Simulation summary

optPBE-vdW predicts that CsFeS2O8 [P-3] (remark: not the ground state) has a highest spin magnetic moment among all atomic sites of 4.043 μ_B. HSE predicts that BaIrO4 [C2/c] has a highest spin magnetic moment among all atomic sites of 0.499 μ_B. r2SCAN+rVV10 predicts that La3Mn2Sb3O14 [R-3m] has a highest spin magnetic moment among all atomic sites of 4.383 μ_B. rVV10 gives a sheet of VPtSe4 [C2/m] (1 layer) a highest spin magnetic moment among all atomic sites of 1.083 μ_B. mTASK gives Rb2ReBr6 [Fm-3m] (remark: not the ground state) a highest spin magnetic moment among all atomic sites of 2.846 μ_B. PBEsol+U predicts that Li3MnO4 [Pmn21] has a highest spin magnetic moment among all atomic sites of 2.016 μ_B. HSE03 gives a 2D sheet of NiTa2F12 [P-1] (1-layer-thick film) a highest spin magnetic moment among all atomic sites of 1.809 μ_B. r²SCAN gives NiRhF6(10-10) [R-3] (d_slab = 4.3 Å) a highest spin magnetic moment among all atomic sites of 1.885 μ_B. In the lab, Ba3LaRu2O9 (P63/mmc) shows an ordered moment of 1.4 μB (6-layer polytype, for Ru, 1.6 K, neutron powder diffraction). r²SCAN gives 6H-perovskite Ba3LaRu2O9 a highest spin magnetic moment among all atomic sites of 1.539 μ_B. MS1 gives the point defect S_Cl (site 1 of 2) in Rb4Cl3Br [I4/mmm] (1 of 15 replaced) (remark: doubtful: differences from other cells or methods may come from unequal k-meshes, smearings or other settings) a highest spin magnetic moment among all atomic sites of 0.519 μ_B. r²SCAN gives CaV2O5 [Pmmn] a highest spin magnetic moment among all atomic sites of 0.979 μ_B. Measurements on Ca2MnWO6 (P21/c) find an ordered moment of 4.91 μB (for Mn, 1.9 K, neutron powder diffraction). r²SCAN predicts that double perovskite Ca2MnWO6 (remark: not the ground state) has a highest spin magnetic moment among all atomic sites of 4.287 μ_B. Experimentally, BiCrO3 (monoclinic distorted perovskite, C2/c) has an ordered moment of 2.55 μB (powder, for Cr, neutron diffraction). SOGGA gives BiCrO3 [Pnma] (remark: not the ground state) a highest spin magnetic moment among all atomic sites of 2.759 μ_B. r2SCAN+rVV10 predicts that double perovskite La2NiPtO6(010) (d_slab = 11.3 Å) has a highest spin magnetic moment among all atomic sites of 1.463 μ_B. r²SCAN gives the point defect Mn_Cu in quadruple perovskite SrFe4Cu3O12 [Im-3] (1 of 6 replaced) (remark: doubtful: differences from other cells or methods may come from unequal k-meshes, smearings or other settings) a highest spin magnetic moment among all atomic sites of 3.461 μ_B. LDA gives the point defect Li_Mn in CsMnAs [P4/nmm] (1 of 8 replaced) a highest spin magnetic moment among all atomic sites of 3.204 μ_B. HISS gives the (10-10) surface of BaMnP2Se8 [P-3] (15.8 Å film) a highest spin magnetic moment among all atomic sites of 4.065 μ_B. HSE predicts that NaGdSe2 [R-3m] has a highest spin magnetic moment among all atomic sites of 7.030 μ_B. GGA-PBEsol predicts that CrAs2(010) [Cmc21] (d_slab = 5.7 Å) has a highest spin magnetic moment among all atomic sites of 0.959 μ_B. HSE gives Cs2Fe2IBr5 [Cm] a highest spin magnetic moment among all atomic sites of 3.529 μ_B. WC predicts that VNbO4 [I41/a] has a highest spin magnetic moment among all atomic sites of 1.749 μ_B. r2SCAN+D3(BJ)-ATM predicts that Cs2IrClBr5(100) [I4mm] (d_slab = 11.0 Å) has a highest spin magnetic moment among all atomic sites of 0.637 μ_B. r²SCAN predicts that VBiO3 [Pnma] has a highest spin magnetic moment among all atomic sites of 1.650 μ_B. HSE predicts that double perovskite Ca2FeReO6(010) (d_slab = 5.5 Å) (remark: doubtful: differences from other cells or methods may come from unequal k-meshes, smearings or other settings) has a highest spin magnetic moment among all atomic sites of 3.302 μ_B. BEEF-vdW predicts that CoNiZnGe(110) [F-43m] (d_slab = 6.0 Å) has a highest spin magnetic moment among all atomic sites of 0.001 μ_B. HISS predicts that a neutral Rb vacancy (site 1 of 2) in RbTe [P-62m] (36-atom cell) has a highest spin magnetic moment among all atomic sites of 0.109 μ_B. r²SCAN predicts that a (010)-oriented film of MnPdTe4 (thickness ≈ 8 Å, indexed as {11-20} in the underlying hexagonal cell) has a highest spin magnetic moment among all atomic sites of 3.805 μ_B. HSE predicts that Cr substituting for Ni in Ni2VPO7 [Cm] (1 in 6) (remark: doubtful: two programs disagree under PBEsol) has a highest spin magnetic moment among all atomic sites of 2.558 μ_B. r2SCAN+D3(BJ) predicts that Ba2CuWO6 [I4/mmm] has a highest spin magnetic moment among all atomic sites of 0.711 μ_B. r²SCAN predicts that Cu2FeSiSe4 [Fmm2] has a highest spin magnetic moment among all atomic sites of 3.363 μ_B. WC gives MnFe2F8 [I-42m] (remark: not the ground state) a highest spin magnetic moment among all atomic sites of 4.703 μ_B. r²SCAN gives Tl2ReCl6(111) [Fm-3m] (d_slab = 5.6 Å) (remark: not the ground state) a highest spin magnetic moment among all atomic sites of 2.042 μ_B.